Calculated properties

Q: What does DFT (PBEsol) give for double perovskite Ba2ScNbO6 (Fm-3m)?
A: The lattice constant a is 8.199 Å, the density is 6.128 g/cm³ and the mean distance to the nearest neighbour is 2.187 Å.
Measurements on Ba2ScNbO6 (Fm-3m) find a = 8.234 Å (X-ray powder diffraction).

Q: What does r2SCAN meta-GGA give for monoclinic C2VZr (#12) ([100] axis strained uniaxially by -1.6%)?
A: The lattice constant a is 10.25 Å, the lattice constant b is 3.165 Å, the lattice constant c is 5.468 Å, the density is 6.314 g/cm³, the mean distance to the nearest neighbour is 2.163 Å and the shortest distance from C to its first shell of neighbours is 2.115 Å.

Task: estimate the r2SCAN+rVV10 result for trigonal Ge2SbScTe5 (#156).
Answer: lattice constant a 4.199 Å, lattice constant c 17.06 Å, density 6.056 g/cm³ and mean distance to the nearest neighbour 2.918 Å

Task: estimate the DFT (PBEsol) result for CuAu-ordered In0.5Ga0.5Sb (#115).
Answer: lattice constant a 4.468 Å, lattice constant c 6.324 Å, density 5.631 g/cm³, mean distance to the nearest neighbour 2.707 Å, shortest distance from Sb to its first shell of neighbours 2.675 Å and longest distance from Sb to its first shell of neighbours 2.801 Å

Q: What does DFT (PBEsol) give for monoclinic ordered CdS0.25Se0.25Te0.5 (#6) (ε_biax = +2.4% in the (001) plane)?
A: The lattice constant a is 7.381 Å, the lattice constant b is 4.507 Å, the lattice constant c is 7.423 Å, the density is 5.487 g/cm³, the mean distance to the nearest neighbour is 2.648 Å and the shortest distance from Cd to its first shell of neighbours is 2.548 Å.

Task: estimate the DFT-LDA result for orthorhombic B2Fe3Ni (#42) (ε_biax = -2% in the (001) plane).
Answer: lattice constant a 4.010 Å, lattice constant b 6.791 Å, lattice constant c 7.190 Å, density 8.407 g/cm³, mean distance to the nearest neighbour 2.072 Å and shortest distance from Fe to its first shell of neighbours 2.071 Å

Q: What does DFT (PBEsol) give for HfZr2O6 (C2)?
A: The lattice constant a is 10.66 Å, the lattice constant b is 6.189 Å, the lattice constant c is 6.773 Å, the density is 3.395 g/cm³, the mean distance to the nearest neighbour is 1.945 Å and the β of the conventional cell is 90.00 °.

Task: estimate the PBE+D3(BJ) result for trigonal HfSSe3Sn (#156) (ε_biax = -1.5% in the (0001) plane).
Answer: lattice constant a 3.686 Å, lattice constant c 12.16 Å, density 6.572 g/cm³, mean distance to the nearest neighbour 2.637 Å, shortest distance from S to its first shell of neighbours 2.541 Å and longest distance from S to its first shell of neighbours 2.541 Å

Q: What does DFT (PBE) give for monoclinic GaIn2N3 (#8) ([001] axis strained uniaxially by +1.2%)?
A: The lattice constant a is 12.71 Å, the lattice constant b is 3.437 Å, the lattice constant c is 8.304 Å, the density is 6.472 g/cm³, the mean distance to the nearest neighbour is 2.060 Å and the shortest distance from Ga to its first shell of neighbours is 1.970 Å.

Task: estimate the PBE+U result for AgNiVO4 (Pnma).
Answer: lattice constant a 9.506 Å, lattice constant b 6.700 Å and lattice constant c 5.360 Å

Task: estimate the DFT (PBE) result for trigonal Al6OZr10 (#162) (ε_biax = -3.6% in the (11-20) plane).
Answer: lattice constant a 8.145 Å, lattice constant c 5.316 Å, density 5.748 g/cm³, mean distance to the nearest neighbour 2.574 Å, shortest distance from Al to its first shell of neighbours 2.798 Å and longest distance from Al to its first shell of neighbours 3.577 Å

Q: What does DFT (PBE) give for orthorhombic AsGa3P2 (#44) ([001] axis strained uniaxially by +1.2%)?
A: The lattice constant a is 3.934 Å, the lattice constant b is 11.80 Å, the lattice constant c is 5.649 Å, the density is 4.381 g/cm³, the mean distance to the nearest neighbour is 2.403 Å and the shortest distance from P to its first shell of neighbours is 2.390 Å.

Q: What does r2SCAN+D3(BJ) give for rhombohedral AsGaSe2Te (#160)?
A: The lattice constant a is 3.860 Å, the lattice constant c is 28.18 Å, the density is 5.894 g/cm³ and the mean distance to the nearest neighbour is 2.671 Å.

Q: What does DFT (PBEsol) give for hexagonal AsBiNa6 (#187)?
A: The lattice constant a is 5.234 Å, the lattice constant c is 9.304 Å, the density is 3.174 g/cm³ and the mean distance to the nearest neighbour is 2.999 Å.

Q: What does DFT (PBE) give for RuTaO4 (Cmmm) (at 5 GPa)?
A: The lattice constant a is 6.529 Å, the lattice constant b is 6.628 Å, the lattice constant c is 3.118 Å, the density is 8.517 g/cm³, the mean distance to the nearest neighbour is 2.001 Å and the mean distance from the Ta site to its 6 nearest neighbours is 2.006 Å.

Task: estimate the DFT (PBEsol) result for a two-dimensional (2D) nanosheet of OPb (uniaxially strained by +1% along a shortest lattice vector).
Answer: lattice constant a 4.764 Å, lattice constant b 5.491 Å, mean distance to the nearest neighbour 2.227 Å, height between the outermost atoms 2.706 Å, shortest distance from O to its first shell of neighbours 2.227 Å and longest distance from O to its first shell of neighbours 2.479 Å

Task: estimate the r2SCAN meta-GGA result for orthorhombic C4Hf2NbV (#47).
Answer: lattice constant a 3.182 Å, lattice constant b 4.479 Å, lattice constant c 6.353 Å, density 10.07 g/cm³, mean distance to the nearest neighbour 2.227 Å and shortest distance from V to its first shell of neighbours 2.216 Å

Q: What does DFT (PBEsol) give for CdZnSeTe (P3m1) (+2.4% uniaxial strain along [11-20])?
A: The lattice constant a is 4.254 Å, the lattice constant c is 7.098 Å, the density is 5.641 g/cm³, the mean distance to the nearest neighbour is 2.580 Å, the shortest distance from Zn to its first shell of neighbours is 2.536 Å and the longest distance from Zn to its first shell of neighbours is 2.628 Å.

Q: What does PBE+U give for monoclinic K2NiO7V2 (#3)?
A: The lattice constant a is 8.630 Å, the lattice constant b is 5.643 Å, the lattice constant c is 8.635 Å and the β of the conventional cell is 91.70 °.

Task: estimate the DFT (PBEsol) result for Li2AgSn (F-43m) (at 20 GPa).
Answer: lattice constant a 6.037 Å, density 7.258 g/cm³, mean distance to the nearest neighbour 2.614 Å, shortest distance from Ag to its first shell of neighbours 2.614 Å, longest distance from Ag to its first shell of neighbours 2.614 Å and change in volume -19.49 %
Experiment gives Li2AgSn (F-43m) at ambient pressure a = 6.552 Å (Li2EX series).

Q: What does PBE+D3(BJ) give for trigonal ordered GaSe0.5S0.5 (#156) (ε_biax = -1.5% in the (0001) plane)?
A: The lattice constant a is 3.638 Å, the lattice constant c is 31.65 Å, the density is 4.587 g/cm³, the mean distance to the nearest neighbour is 2.405 Å, the shortest distance from S to its first shell of neighbours is 2.363 Å and the longest distance from S to its first shell of neighbours is 2.365 Å.

Task: estimate the r2SCAN meta-GGA result for tetragonal Al4Ba (#139) (ε_biax = +3% in the (001) plane).
Answer: lattice constant a 4.704 Å, lattice constant c 11.09 Å, density 3.320 g/cm³, mean distance to the nearest neighbour 2.892 Å, shortest distance from Ba to its first shell of neighbours 3.587 Å and longest distance from Ba to its first shell of neighbours 3.635 Å
Experimentally, unstrained Al4Ba (I4/mmm) has a density of 3.54 g/cm³ (X-ray density). Experimentally, unstrained Al4Ba (body-centred tetragonal, I4/mmm) has a = 4.54, c = 11.16 Å.

Q: What does PBE+U give for orthorhombic F4FeK (#63)?
A: The lattice constant a is 3.982 Å, the lattice constant b is 12.46 Å and the lattice constant c is 7.755 Å.

Task: estimate the DFT (PBE) result for monoclinic GaIn10Sn (#5) (ε_biax = +1.2% in the (001) plane).
Answer: lattice constant a 11.68 Å, lattice constant b 5.827 Å, lattice constant c 10.15 Å, density 6.815 g/cm³, mean distance to the nearest neighbour 3.295 Å and shortest distance from Ga to its first shell of neighbours 3.246 Å

Task: estimate the DFT (PBEsol) result for tetragonal O2Ti (#137).
Answer: lattice constant a 3.366 Å, lattice constant c 5.120 Å, density 4.572 g/cm³, mean distance to the nearest neighbour 1.891 Å and shortest distance from Ti to another atom 1.891 Å
Experiment gives O2Ti (phase not stated) a density of 4.25 g/cm³ (theoretical density).

Q: What does DFT (PBEsol) give for Mn2SeTe (C222) (-2% uniaxial strain along [001])?
A: The lattice constant a is 5.844 Å, the lattice constant b is 6.026 Å, the lattice constant c is 5.802 Å, the density is 5.144 g/cm³, the mean distance to the nearest neighbour is 2.508 Å and the shortest distance from Te to its first shell of neighbours is 2.646 Å.

Q: What does DFT (PBE) give for tetragonal PbSn (#119) (external pressure of 1 GPa)?
A: The lattice constant a is 6.070 Å, the lattice constant c is 3.281 Å, the density is 8.953 g/cm³, the mean distance to the nearest neighbour is 3.144 Å, the shortest distance from Pb to its first shell of neighbours is 3.144 Å and the longest distance from Pb to its first shell of neighbours is 3.281 Å.

Q: What does DFT (PBEsol) give for monoclinic AsGa3NP (#8) (ε_biax = +1% in the (001) plane)?
A: The lattice constant a is 12.35 Å, the lattice constant b is 3.711 Å, the lattice constant c is 10.23 Å, the density is 5.147 g/cm³, the mean distance to the nearest neighbour is 2.120 Å and the shortest distance from P to its first shell of neighbours is 2.333 Å.

Q: What does DFT (PBE) give for monoclinic CoGe2Ni3Si2 (#6) (ε_biax = -1.5% in the (001) plane)?
A: The lattice constant a is 5.231 Å, the lattice constant b is 3.265 Å, the lattice constant c is 5.924 Å, the density is 7.162 g/cm³, the mean distance to the nearest neighbour is 2.303 Å and the shortest distance from Ge to its first shell of neighbours is 2.318 Å.

Q: What does DFT (PBE) give for tetragonal Fe4Ge4TmY (#123)?
A: The lattice constant a is 3.958 Å and the lattice constant c is 10.20 Å.

Task: estimate the r2SCAN meta-GGA result for cubic Ga (#220) ([111] axis strained uniaxially by +0.8%).
Answer: lattice constant a 5.982 Å, density 6.489 g/cm³, mean distance to the nearest neighbour 2.789 Å, shortest distance from Ga to its first shell of neighbours 2.789 Å, longest distance from Ga to its first shell of neighbours 2.807 Å and mean transverse strain -0.319 %
In experiments on unstrained Ga (alpha (A11), Cmce), the density is 5.91 g/cm³.

Task: estimate the DFT (PBE) result for EuGe2-type Ge2Sr.
Answer: lattice constant a 4.171 Å, lattice constant c 5.197 Å, density 4.940 g/cm³ and mean distance to the nearest neighbour 2.804 Å
Measurements on Ge2Sr (P-3m1) find a = 4.104, c = 5.165 Å (experimental value quoted from Evers et al.).